Simulation summary

* NdTe2 (P4/nmm): r2SCAN+rVV10 incompressibility 62 GPa
* (1 0 0)-oriented Sc3CoC4 surface (Immm, no. 71): r2SCAN meta-GGA E_vac − E_F 3.67 eV
* Cu3SiO4 (C2, no. 5): HSE06 hybrid DFT ΔE_f -1.32 eV atom⁻¹
* AgInSnS4 (Imma, no. 74): r2SCAN meta-GGA crystal density 4.92 g/cm3, energy relative to competing phases -22 meV per atom, cohesion energy 3.47 eV atom⁻¹ [experiment: AgInSnS4 (cubic, Fd-3m): density = 4.91 g/cm³]
* ErVO3 (Pnma, no. 62): r2SCAN meta-GGA atomic volume 11.0 Å³ per atom
* LSO (lutetium oxyorthosilicate): r2SCAN meta-GGA atomic volume 12.8 Å³ per atom [experiment: volume = 12.84 Å³/atom (293 K, diffraction)]
* Ni5O4(AsO4)2 (P-1, no. 2): r2SCAN meta-GGA ΔE_f -1.16 eV atom⁻¹
* Rb2V3O8 (P4bm, no. 100): the RPA on the spins' coupling (on r2SCAN+U's orbitals) (remark: too small to rank the orders) RPA energy difference ΔE = E(AFM) − E(FM) 0.0 meV per magnetic atom
* Ti2ZnN (Cmcm): r2SCAN meta-GGA crystal density 5.75 g/cm3, energy relative to competing phases -8 meV per atom, density of states at the Fermi level 0.53 per eV per atom
* Fe5Al4Si (P4/mmm, no. 123): revTPSS (remark: the magnetic order is undecided) net magnetic moment μ 0.24 μ_B/atom
* Zr2MoO6 (P-1, no. 2): HSE06 hybrid DFT calculated E_g^dir 1.88 eV, crystal density 6.17 g/cm3
* (2 1 0)-oriented HfCoSi surface (Pnma, no. 62): r2SCAN meta-GGA E_vac − E_F 4.37 eV
* Nb2V2CoNi (Amm2, no. 38): r2SCAN meta-GGA shear elastic modulus 76 GPa, modulus of elasticity in tension 203 GPa
* Ca4Bi2O (I4/mmm), (001) surface: r2SCAN+rVV10 surface energy 0.53 J m⁻²
* NaBaScSi2O7 (P21/m): r2SCAN meta-GGA net magnetic moment μ 0.00 μ_B/atom
* orthorhombic perovskite gadolinium orthogallate: HSE06 hybrid DFT maximum atomic magnetic moment μ_max 6.87 μB, net magnetization 0.00 T, energy change from FM to the most stable non-FM ordering -1 meV per magnetic atom
* FeO (P-1): r2SCAN meta-GGA maximum atomic magnetic moment μ_max 3.43 μB, net magnetization 0.00 T, abs((N_↑ − N_↓)/(N_↑ + N_↓)) at E_F 0.00 %, energy change from FM to the most stable non-FM ordering -8 meV per magnetic atom [experiment: FeO (Fm-3m): ordered moment = 4.03 μB (for Fe, for the composition Fe₀.₉₉O, at 8 K, by neutron diffraction, on a powder)]
* CoNi3 (P6_3/mmc, no. 194), double counting: fixed, bands: r2scan, kelvin: 600: r2SCAN+DMFT at 600 K with a fixed double counting, paramagnetic energy gap from paramagnetic DMFT 0.0 eV
* ZrTi2N (C2/m, no. 12): r2SCAN meta-GGA ΔE_f -1.02 eV atom⁻¹
* Zr9S2 (I41/amd), (103) surface: r2SCAN meta-GGA surface energy 1.60 J m⁻²
* Tl3S2 (P21/m): r2SCAN+rVV10 ΔE_f -0.34 eV atom⁻¹
* (1 3 0)-oriented La2AgAuCd surface (Cmmm, no. 65): r2SCAN meta-GGA surface energy 0.89 J m⁻²
* Tl3BS3 (P2_1/m, no. 11): r2SCAN+rVV10 atomic volume 24.7 Å³ per atom [experiment: volume = 24.98 Å³/atom (diffraction)]
* WC-type ZrSe: r2SCAN+rVV10 atomic volume 19.9 Å³ per atom
* Li2Cu5Si4O14 (P-1, no. 2): r2SCAN+U incompressibility 84 GPa
* SmRhGe3 (I4mm, no. 107): r2SCAN meta-GGA atomic volume 19.2 Å³ per atom
* Sr2InN (Cmcm): r2SCAN meta-GGA incompressibility 39 GPa
* Cd2TiO4 (P4322): r2SCAN meta-GGA atomic volume 13.0 Å³ per atom
* BaTe4O9 (C2/c, no. 15): r2SCAN meta-GGA crystal density 5.48 g/cm3, energy relative to competing phases -1 meV per atom, cohesion energy 4.07 eV atom⁻¹
* perovskite neodymium chromite: r2SCAN+U shear elastic modulus 100 GPa, modulus of elasticity in tension 255 GPa
* Li2ZnSnTe4 (I-42m, no. 121): r2SCAN+rVV10 ΔE_f -0.63 eV atom⁻¹
* Hf2ZrN4 (Cmcm), plane: (0 0 1), along: 1 0 0: r2SCAN meta-GGA ideal shear stress τ_max 15.6 GPa, shear strain at peak stress 30 %